We ran MACE-MPA-0 (machine-learned potential) on Au4O3S3 in C2, monoclinic and found that its softest optical mode frequency at q = 0 (negative if unstable) is 58.47 cm-1.

When TiSi in Cmmm, orthorhombic is calculated with DFT-PBE, the density of states N(E) averaged over approximately EF ± 0.2 eV is 0.570 states/eV per atom.

When the (001) surface plane of scheelite-type AgReO4 (d_slab = 5.8 Å) is calculated with PBE0@PBE, the calculated minimum direct energy gap is 4.650 eV.

We ran PET-OMAD-S (machine-learned potential) on WSnTe3Se in C2/m, monoclinic (remark: doubtful: it relaxed to a cell whose proportions differ from the given one's by over 8%) and found that its arithmetic mean of the Voigt and Reuss shear moduli is 10.68 GPa, its Hill Young's modulus EH is 27.46 GPa, its max. Γ phonon freq. (computed cell) is 214.5 cm-1, its formation energy referenced to the Imma phases of WSnTe4 and WSnSe4 is 1.652 meV per atom, its ν (Hill average) is 0.286 and its longitudinal acoustic velocity (polycrystalline average) is 2.272 km s⁻¹.

We ran r²SCAN+rVV10 on rucklidgeite (PbBi2Te4) in R-3m and found that its V/N is 35 A^3/atom.

When the (101) surface plane of L10 PdPt (d_slab = 13.5 Å) is calculated with DFT-PBE, the E_vac − EF is 5.5 eV.

When Al2B2As3Sb in Cm, monoclinic is calculated with DFT-PBEsol, the softest optical mode frequency at q = 0 (negative if unstable) is 27.43 cm-1.

When CaF2-type PtAl2 is calculated with DFT (r2SCAN), the density of states N(E) averaged over approximately EF ± 0.4 eV is 0.376 states/eV per atom.

When an isolated sheet of SnO in Pmn2_1, orthorhombic (number of layers: 1) is calculated with SCAN (remark: doubtful: it includes the strain energy of another functional's geometry), the formation enthalpy is -1.3 eV atom⁻¹.

We ran DFT-PBE on the (11-20) surface plane of Cd2AsCl in P3m1, trigonal (d_slab = 4.5 Å) and found that its specific surface energy is 0.1 J/m².

We ran PBE+D3(BJ) on Ga2TeSe in R3m and found that its unit-cell parameter a is 3.936 Å, its unit-cell edge length c is 24.16 Å, its crystal density is 5.318 g/cc, its average nearest-neighbor distance ⟨dNN⟩ is 2.512 Å and its average interlayer spacing is 8.053 Å.

When an isolated sheet of As4P3I3 in Cm, monoclinic (4L) is calculated with r²SCAN+D4, the density of states N(E) averaged over approximately EF ± 0.2 eV is 0.318 states/eV per atom.

We ran hybrid DFT (HSE06) on marcasite FeS2 in Pnnm, orthorhombic and found that its calculated bandgap is 2.1 eV.

When Nb2GaC in P6_3/mmc, hexagonal is calculated with DFT (LDA), the unit-cell parameter a is 3.094 Å and the unit-cell edge length c is 13.33 Å. Experimentally, Nb2GaC (P63/mmc) has a = 3.13, c = 13.56 Å.

We ran PBE+D3(BJ) on an isolated sheet of BiSb3Se2Te4 in Cm, monoclinic (2L) and found that its me* is 0.09 mₑ.

When the (11-20) surface plane of PtSeTe in P3m1, trigonal (d_slab = 7.8 Å) is calculated with DFT-PBE, the average nearest-neighbor distance ⟨dNN⟩ is 2.535 Å, the slab thickness d between the centres of the outermost atoms is 6.242 Å and the shortest interatomic distance d_min is 2.441 Å.

We ran PET-OMat-S+D3(BJ) (machine-learned potential) on a neutral aluminum vacancy defect (v_Al) (3-fold site) in Al2CS in R3m, rhombohedral ((0001) biaxial strain ε = -2% (indexed on the ordered crystal's axes), 28 atoms per cell, elemental reference states) and found that its formation energy is 6.1 eV.

We ran DFT-PBE on the (11-20) surface plane of layered hexagonal AlN (d_slab = 16.5 Å) and found that its ionization potential (IP) is 4.6 eV. Experimentally, AlN (P63mc) has an ionisation energy of 9.5 eV (air-exposed epitaxial film, unchanged after sputter and anneal, synchrotron ARUPS).

We ran DFT-PBE on the (110) surface plane of OsRuAs4 in P2/m, monoclinic (d_slab = 8.0 Å) and found that its E_vac − EF is 4.9 eV.

We ran DFT-PBE on the (010) surface plane of GeSiO4 in P2_1/c, monoclinic (d_slab = 8.6 Å) and found that its E_vac − E_CBM is 5.6 eV.

We ran optB88-vdW on RbZnCl3 in P6_3/mmc, hexagonal and found that its V/N is 26 A^3/atom.

We ran DFT-PBEsol on Pd substituting for Pt (site 2 of 8) in Pt2GeSi in Pm (1 in 16) and found that its energy of substitution is 0.0 eV.

When substitutional silver on the zinc site (Ag_Zn) in NiZnSn2 in P-3m1, trigonal (11.1% Ag doping, -2% biaxial strain in the (0001) plane) is calculated with DFT-PBEsol, the density of states N(E) averaged over approximately EF ± 0.4 eV is 0.385 states/eV per atom.

When the (11-20) surface plane of Al3NPAs in P3m1, trigonal (d_slab = 7.3 Å) is calculated with DFT (r2SCAN), the average nearest-neighbor distance ⟨dNN⟩ is 2.100 Å, the slab thickness d between the centres of the outermost atoms is 6.571 Å and the shortest interatomic distance d_min is 1.809 Å.

When orthorhombic GeSe is calculated with PBE0@PBE, the calculated minimum direct energy gap is 2.075 eV. In experiments on GeSe (Pnma), the smallest direct gap is 1.21 eV (orthorhombic layered, 300 K, photoreflectance).

When a sheet of In2AlGaSe2Te2 in Pm (1 layer) is calculated with PBE+D3(BJ), the cleaving energy is 0.3 J/m².

When the (110) surface of Cs2PtH6 in Fm-3m (12.5 Å film) is calculated with PET-OMat-S (machine-learned potential), the specific surface energy is 0.1 J/m².

We ran DFT-PBE on TlBiTe2 in R-3m, rhombohedral and found that its formation enthalpy is -0.3 eV atom⁻¹.

When In2GeSiO7 in Cm is calculated with DFT-PBEsol, the calculated max. energy gap near EF is 2.457 eV and the calculated E_gap (HOMO-LUMO) is 2.457 eV.

When the (110) surface plane of LiBeIrCu in F-43m, cubic (d_slab = 5.9 Å) is calculated with DFT (r2SCAN) (remark: doubtful: it includes the strain energy of another functional's geometry), the specific surface energy is 1.5 J/m².

We ran vdW-DF on a neutral Ta vacancy (site 4 of 4) in TaSSe in P3m1 (36-atom cell, from the pure elements) (remark: doubtful: it includes the strain energy of another functional's geometry) and found that its formation energy is 3.5 eV.

When an isolated sheet of Sb2SeTe2 in R3m, rhombohedral (number of layers: 1) is calculated with PBE+D3(BJ) (remark: doubtful), the E_vac − E_CBM is 4.0 eV.